1. B1 strontium telluride: vdW-DF2 bulk modulus K 31 GPa; vs measured: bulk modulus 40 GPa (powder, high-pressure X-ray diffraction)
2. rock-salt cobalt monoxide (space group Fm-3m, cubic): DFT-PBE (remark: in its own antiferromagnetic order) net spin moment 0.0 μ_B/atom
3. LiF (lithium fluoride) (space group Fm-3m, cubic): vdW-DF-cx bulk modulus K 68 GPa; vs measured: bulk modulus 67.1 GPa (NaCl structure, 298 K, adiabatic)
4. paraelectric CDP: DFT (r2SCAN) cohesive energy E_coh 4.46 eV/atom
5. AlBr3 (aluminum tribromide) (space group P2_1/c, monoclinic): r²SCANh computed band gap 5.4 eV
6. Ba2V4Te3O18 (space group C2/c, monoclinic): HSE06+D3 unit-cell parameter a 19.622 Å, b-axis lattice constant 5.535 Å, length of lattice vector c 14.665 Å, lattice angle β 98.97 °
7. CsYZnSe3 (space group Cmcm, orthorhombic): HSE06+D3 computed Eg^dir 3.10 eV; vs measured: band gap 2.29 eV (orthorhombic, single crystal, (001) face)
8. KV2O4(IO3)3 (space group Ima2): BLYP computed band gap 1.8 eV
9. hexagonal tungsten carbide: PET-MAD (a learned potential that was trained on r²SCAN), at its own relaxed structure and not DFT's E_f -0.2 eV/atom; vs measured: formation enthalpy -41 kJ/mol, or -0.21 eV/atom (simple hexagonal metal sublattice, 298 K)
10. YAP (yttrium orthoaluminate): SCAN V/N 10 Å^3/atom; vs measured: YAlO3 (P63/mmc): volume 12.34 Å³/atom (diffraction)
11. V2AlC MAX phase (space group P63/mmc): optB86b-vdW elastic stiffness constant C33 330 GPa, elastic stiffness constant C44 153 GPa, elastic stiffness constant C66 134 GPa
12. cotunnite-type SnCl2 (space group Pnma): HSEsol unit-cell parameter a 7.827 Å, b-axis lattice constant 4.275 Å, length of lattice vector c 9.491 Å; vs measured: a = 7.793, b = 4.43, c = 9.207 Å (diffraction, on the paper's own axes)
13. wolframite indium niobate: r²SCAN, Reuss's bound at 300 K bulk modulus K 177 GPa; vs measured: bulk modulus 179 GPa (powder, synchrotron X-ray diffraction under pressure)
14. NaClO3 (sodium chlorate) (space group P2_13, cubic): MS2 V/N 14 Å^3/atom; vs measured: volume 14.18 Å³/atom (diffraction)
15. rock-salt tin(II) telluride: vdW-DF-cx V/N 31 Å^3/atom; vs measured: volume 31.45 Å³/atom (diffraction)
16. Ag2PdO2 (space group Immm, orthorhombic): DFT-PBEsol unit-cell parameter a 2.978 Å, b-axis lattice constant 4.498 Å, length of lattice vector c 9.926 Å; vs measured: a = 3.008, b = 4.555, c = 9.898 Å (diffraction, on the paper's own axes)
17. BaNd2ZnO5 (space group I4/mcm, tetragonal): r²SCAN+D3 (remark: of the electrons alone, at long wavelengths) refraction index 2.11, optical birefringence 0.0218
18. CoTiO3 (space group R-3): hybrid DFT (HSE06) spin moment at the Co site 2.60 μ_B; vs measured: ordered moment 3.08 μB (ilmenite, for Co, 1.5 K, neutron powder diffraction)
19. Mo2N (space group I41/amd): r²SCAN0 effective isotropic shear modulus μ 100 GPa, E_iso 275 GPa, aggregate Poisson's ratio 0.371, elastic stiffness constant C11 606 GPa, elastic stiffness constant C12 179 GPa, elastic stiffness constant C13 299 GPa; vs measured: Mo2N (fcc, Fm-3m): Young's modulus 401 GPa (film, nanoindentation)
20. ZrGeTe4 (space group Cmc2_1, orthorhombic): BEEF-vdW V/N 32 Å^3/atom; vs measured: volume 29.04 Å³/atom (150 K, diffraction)
21. alpha-lithium nitride: AM05 unit-cell parameter a 3.621 Å, length of lattice vector c 3.858 Å; vs measured: a = 3.677, c = 3.881 Å (diffraction)
22. O3-LiVO2: BEEF-vdW spin moment at the V site 1.35 μ_B
23. NbSe3 (niobium triselenide) (space group P2_1/m, monoclinic): HSE06+D3 V/N 20 Å^3/atom; vs measured: volume 21.30 Å³/atom (diffraction)
24. YNiSi3 (space group Cmmm, orthorhombic): revPBE+D3 unit-cell parameter a 3.864 Å, b-axis lattice constant 20.813 Å, length of lattice vector c 3.874 Å; vs measured: a = 3.93, b = 21.021, c = 3.96 Å (single crystal, single-crystal X-ray diffraction, on the paper's own axes)
25. Cu2MgSiS4 (space group Pmn21): rev-vdW-DF2 E_f -0.8 eV/atom
26. LuCoC2 (space group Amm2, orthorhombic): vdW-DF3-opt2 V/N 11 Å^3/atom
27. rutile cobalt fluoride: PBE0 computed band gap 5.8 eV
28. antifluorite potassium sulphide: r²SCAN0 E_f -1.3 eV/atom; vs measured: formation enthalpy -380.7 kJ/mol (298 K)
29. Cs3As (space group P63cm): HSEsol E_f -0.3 eV/atom
30. CsCl-type IrAl: r²SCAN-L unit-cell parameter a 3.004 Å; vs measured: a = 2.977 Å (B2)
31. CdSc2S4 thiospinel: rVV10 E_f -1.6 eV/atom
32. Zn2P2S6 (zinc phosphorus trisulfide) (space group C2/m, monoclinic): revPBE+D3 computed Eg^dir 2.38 eV